Calculated properties

When Mo4SSeTe6 (P3m1, trigonal) ((0001) plane strained biaxially by +1.6%) is calculated with DFT-LDA, the volume is 22.7 Å³ per atom.
We ran PET-OMat-S (machine-learned potential) on Ca4P2O (I4/mmm) and found that its volume is 22.0 Å³ per atom.
We ran DFT (PBEsol) on TaNb2C3 (Immm, orthorhombic) and found that its volume is 11.0 Å³ per atom.
When WMoS2Te2 (P3m1, trigonal) is calculated with PBE+D3(BJ), the volume is 20.4 Å³ per atom.
When SnGe3 (P-3m1, trigonal) is calculated with r2SCAN meta-GGA, the volume is 25.8 Å³ per atom.
We ran DFT (PBEsol) on L10 PtMn (remark: doubtful: the run may have ended in a false, metastable or unconverged electronic or spin state) and found that its volume is 14.0 Å³ per atom. When PtMn (P4/mmm) is measured, the volume is 14.66 Å³/atom (diffraction).
When Mn2NiAuBi2 (R3m, rhombohedral) is calculated with PET-OMat-S (machine-learned potential), the volume is 21.4 Å³ per atom.
We ran r2SCAN meta-GGA on Ba2ZrTiO6 (P4/mmm) (started as P4/mmm) and found that its volume is 13.8 Å³ per atom.
We ran DFT (PBE) on HfGe2SiO8 (P3, trigonal) and found that its volume is 19.9 Å³ per atom.
When hcp rhenium (P63/mmc, hexagonal) is calculated with MACE-MPA-0 (machine-learned potential), the volume is 15.2 Å³ per atom. As measured, Re (P63/mmc) has a volume of 14.71 Å³/atom (diffraction).
When Ni2Cu3 (C2/m, monoclinic) is calculated with DFT-LDA, the volume is 10.5 Å³ per atom.
We ran rev-vdW-DF2 on MoReS3Se (Pmm2, orthorhombic) ((010) plane strained biaxially by -1.6%) and found that its volume is 17.8 Å³ per atom.
We ran DFT (PBEsol) on Ga5AlP4As2 (Cm) (-1.5% biaxial strain in the (100) plane) and found that its volume is 20.6 Å³ per atom.
When ScIn2GaO6 (R3, rhombohedral) ((0001) plane strained biaxially by -3.6%) is calculated with DFT (PBE), the volume is 11.6 Å³ per atom.
We ran rev-vdW-DF2 on Lu4Ti3O12 (R-3, rhombohedral) and found that its volume is 11.1 Å³ per atom.
We ran DFT (PBEsol) on GaAlP2 (Pmn21, orthorhombic) and found that its volume is 20.3 Å³ per atom.